{"compound": "1T-HfSe2", "space_group": "P-3m1", "system": "Ta substituting for Hf, 1 in 9", "method": "PBE+D3(BJ)", "a [Å]": 3.685, "c-axis lattice parameter [Å]": 6.132, "average of the 6 shortest interatomic distances from the doping site [Å]": 2.604, "ΔV/V (per-atom volumes) [%]": -2.188}
{"compound": "ordered CdS0.625Se0.375", "space_group": "P3m1, No. 156", "method": "r²SCAN", "a [Å]": 4.224, "c-axis lattice parameter [Å]": 27.59}
{"compound": "GeBiSbTe4", "system": "2D form", "method": "GGA-PBE", "a [Å]": 4.332, "b lattice parameter [Å]": 7.513, "mean nearest-neighbour distance [Å]": 3.029, "height difference Δz between the highest and lowest atoms [Å]": 10.98, "mean bond length at the Ge site for 6-fold coordination [Å]": 3.020}
{"compound": "ordered Zr0.5Hf0.5O2", "space_group": "P21/m, No. 11", "system": "yttrium substituting for zirconium, 1 in every 4 substituted", "method": "GGA-PBEsol", "a [Å]": 5.867, "b lattice parameter [Å]": 3.459, "c-axis lattice parameter [Å]": 7.367, "average of the 7 shortest interatomic distances from the doping site [Å]": 2.276, "ΔV/V (per-atom volumes) [%]": 1.961}
{"compound": "ordered Mg0.4Zn0.6O", "space_group": "R-3m, No. 166", "system": "silver substituting for magnesium, 1 in every 8 substituted", "method": "r²SCAN", "a [Å]": 3.022, "c-axis lattice parameter [Å]": 36.89, "average of the 6 shortest interatomic distances from the doping site [Å]": 2.251, "ΔV/V (per-atom volumes) [%]": 1.843}
{"compound": "hafnium titanium nitride (HfTi2N3)", "space_group": "I4/mmm, No. 139", "method": "GGA-PBE", "a [Å]": 3.090, "c-axis lattice parameter [Å]": 13.12}
{"compound": "Mg2Cu intermetallic", "space_group": "Fddd, No. 70", "experimental value": "a = 5.284, b = 9.07, c = 18.25 Å (diffraction, on the paper's own axes)", "method": "r²SCAN", "a [Å]": 5.203, "b lattice parameter [Å]": 8.949, "c-axis lattice parameter [Å]": 18.21, "crystal density [g/cc]": 3.514, "mean nearest-neighbour distance [Å]": 2.659, "shortest interatomic contact [Å]": 2.589}
{"compound": "barium cadmium phosphide (BaCd2P2)", "space_group": "P-3m1, No. 164", "experimental value": "a = 4.402 Å (powder, Guinier X-ray diffraction)", "method": "r²SCAN", "a [Å]": 4.423, "c-axis lattice parameter [Å]": 7.599}